Calculated properties

NbCrF6 (#123) (ferromagnetically ordered) was studied in optB88-vdW (remark: doubtful: the cell isn't fully relaxed), where its enthalpy of formation equals -2.8 eV atom⁻¹.

Within EAM (force field), CuNi2Ti3 (#164) is found to have a cell volume per atom of 14 Å³/atom.

NiPt2Rh3 (#156) was studied in r2SCAN meta-GGA (remark: not the ground state), where its density of states N(E) averaged over approximately EF ± 0.2 eV equals 1.216 states/eV per atom, its spin polarization ratio near the Fermi energy equals -4.09 % and its maximum atom-resolved spin moment equals 1.100 μB.

Within HSE06 hybrid DFT, Ru3Ge (#194) (keeping the Fe3Ge lattice) is found to have a calculated electronic band gap of 0.0 eV.

In experiments on unstrained Sr3V2O8 (R-3m), the band gap is 3.45 eV (powder, 295 K, UV-visible diffuse reflectance). Sr3V2O8 (R-3m) (+3% biaxial strain in the (0001) plane, other dimensions held) was studied in r2SCAN meta-GGA, where its calculated electronic band gap equals 4.0 eV.

Within LAK, ordered Hf0.75Zr0.25O2 (#166) (under 10 GPa) is found to have a calculated smallest valence-to-conduction band gap at the same k-point of 4.487 eV.

HgMg2Se2Te (#36) was studied in PBE0, where its calculated smallest valence-to-conduction band gap at the same k-point equals 2.839 eV.

As measured, unstrained Ga2S3 (Cc) has a band gap of 3.2 eV. digallium trisulfide (#109) (-2% strain applied along the [001] axis) was studied in GGA-PBEsol, where its calculated smallest valence-to-conduction band gap at the same k-point equals 2.474 eV.

CuMo8 (I4/mmm) was studied in r2SCAN meta-GGA, where its cell volume per atom equals 15 Å³/atom.

Within optPBE-vdW, ordered CsLaS0.5Se1.5 (#156) is found to have an enthalpy of formation of -1.9 eV atom⁻¹.

Within HSE06 hybrid DFT, InRu4Ti (#216) is found to have a lowest Γ-point phonon frequency excluding acoustic modes (imaginary reported as negative) of -95.54 cm^-1.

ordered Bi2S0.5Se0.5Te2 (#160) (+1% strain applied along the [11-20] axis) was studied in BEEF-vdW, where its calculated smallest valence-to-conduction band gap at the same k-point equals 0.226 eV.